{"compound": "BaAg2S2", "space_group": "P-3m1", "method": "HSE06", "V/N [Å^3/atom]": 24.2, "lab value": "volume = 23.97 Å³/atom (diffraction)"}
{"compound": "Fe9S8", "space_group": "Fm-3m", "method": "r²SCAN", "ρ [g/cc]": 4.37, "E_hull (compound itself excluded from the hull) [meV/atom]": 35, "cohesive energy [eV/atom]": 4.34, "density of states at the Fermi level [per eV per atom]": 0.25}
{"compound": "LiH5TeO6", "space_group": "P1", "system": "no spin", "method": "r2SCAN+rVV10", "V/N [Å^3/atom]": 8.7}
{"compound": "Ba2Mn4GeP3", "space_group": "#123", "method": "r²SCAN", "ρ [g/cc]": 5.09, "E_hull (compound itself excluded from the hull) [meV/atom]": 26, "cohesive energy [eV/atom]": 3.99, "density of states at the Fermi level [per eV per atom]": 0.09}
{"compound": "α-antimony tetroxide", "method": "r2SCAN+rVV10", "ΔEf [eV/atom]": -1.57, "lab value": "formation enthalpy = -214 kcal/mol for Sb2O4 (orthorhombic, 298 K)"}
{"compound": "Ba4NiRe2O12", "space_group": "R3m", "method": "r2SCAN+U", "ρ [g/cc]": 7.20, "E_hull (compound itself excluded from the hull) [meV/atom]": 18}
{"compound": "VMnOs4Ge2", "space_group": "P4/mmm", "method": "r²SCAN", "site magnetic moment (max.) [μ_B]": 3.39, "net magnetization [T]": 0.43, "modulus of the electron spin polarization P(EF) [%]": 93, "magnetic energy difference ΔE = E_other − EFM (lowest-energy other order) [meV per magnetic atom]": 45}
{"compound": "Rb3NiO2(CO3)", "space_group": "#2", "method": "r2SCAN+U", "ΔEf [eV/atom]": -1.63}
{"compound": "ruthenium monoboride", "space_group": "#194", "system": "(10-12)-oriented surface", "method": "r²SCAN", "E_surf [J/m2]": 2.66}
{"compound": "NaHgSb", "space_group": "#194", "method": "PBE", "ρ [g/cc]": 6.25, "E_hull (compound itself excluded from the hull) [meV/atom]": 13, "cohesive energy [eV/atom]": 1.55, "density of states at the Fermi level [per eV per atom]": 0.05}
{"compound": "YZrBO5", "space_group": "C2/c", "method": "PBE", "V/N [Å^3/atom]": 11.7}
{"compound": "TiV2H6", "space_group": "#139", "method": "r²SCAN", "ρ [g/cc]": 4.47, "E_hull (compound itself excluded from the hull) [meV/atom]": 24, "cohesive energy [eV/atom]": 3.46, "density of states at the Fermi level [per eV per atom]": 0.34}
{"compound": "Sr2FeTcO6", "space_group": "C2/m", "method": "r²SCAN", "ρ [g/cc]": 5.69, "E_hull (compound itself excluded from the hull) [meV/atom]": 32, "cohesive energy [eV/atom]": 5.49, "density of states at the Fermi level [per eV per atom]": 0.32}
{"compound": "ordered LiSr0.5Ca0.5H3", "space_group": "#123", "method": "evGW0", "calculated E_gap [eV]": 3.72}
{"compound": "MgMn(CO3)2", "space_group": "R32", "method": "r2SCAN+U", "site magnetic moment (max.) [μ_B]": 4.30, "net magnetization [T]": 0.00, "magnetic energy difference ΔE = E_other − EFM (lowest-energy other order) [meV per magnetic atom]": -6}
{"compound": "ordered Rb0.5Na2.5As", "space_group": "#164", "method": "HSE06", "calculated minimum direct band gap [eV]": 0.74}
{"compound": "Eu2RhPd", "space_group": "#38", "method": "r²SCAN", "ρ [g/cc]": 9.02, "E_hull (compound itself excluded from the hull) [meV/atom]": 63, "cohesive energy [eV/atom]": 3.99, "density of states at the Fermi level [per eV per atom]": 1.88}
{"compound": "thorium dioxide", "space_group": "#225", "method": "HSE06", "calculated E_gap [eV]": 6.12, "lab value": "band gap = 5.75 eV"}
{"compound": "NaSr2Cd2Bi4", "space_group": "#12", "method": "LDA", "ΔEf [eV/atom]": -0.51}
{"compound": "AgCuSe", "space_group": "P212121", "method": "r2SCAN+rVV10", "net magnetic moment μ [μB/atom]": 0.00}
{"compound": "BaNiO3", "space_group": "Pnma", "method": "PBE", "V/N [Å^3/atom]": 13.8, "lab value": "BaNiO3 (P63mc): volume = 13.20 Å³/atom (diffraction)"}
{"compound": "P2O2F4", "space_group": "P-1", "method": "PBE+D3", "calculated minimum direct band gap [eV]": 5.27}
{"compound": "Y2CdO2Cl4", "space_group": "P21/m", "method": "HSE06", "calculated minimum direct band gap [eV]": 5.38}
{"compound": "MnW2O7", "space_group": "#148", "method": "PBE", "V/N [Å^3/atom]": 21.8}
{"compound": "Ca2MnOsO6", "space_group": "#14", "method": "a test of r2SCAN's magnetic order (no splitting calculated)", "HSE06 mean altermagnetic band splitting [eV]": 0.000}
{"compound": "SbBO3", "space_group": "#14", "method": "r²SCAN", "V/N [Å^3/atom]": 13.8}
{"compound": "La5Sb2As2Te", "space_group": "P63/mmc", "system": "no spin", "method": "r²SCAN", "ΔEf [eV/atom]": -1.72}
{"compound": "NaMg2PS", "space_group": "#156", "method": "r²SCAN", "net magnetic moment μ [μB/atom]": 0.00}
{"compound": "vanadium(III) oxyfluoride", "space_group": "#31", "method": "r2SCANh", "net magnetic moment μ [μB/atom]": 0.67}
{"compound": "Zn2AlSi2N5", "space_group": "#4", "method": "PBE", "ΔEf [eV/atom]": -0.86}
{"compound": "BaCaMo2O8", "space_group": "C2/c", "method": "DD-r2SCANH with spin-orbit coupling", "DD-r2SCANH minimum direct gap minus fundamental gap [eV]": 0.01}
{"compound": "AgCo3CrSe5", "space_group": "#160", "method": "r²SCAN", "magnetic energy difference ΔE = E_other − EFM (lowest-energy other order) [meV per magnetic atom]": -106}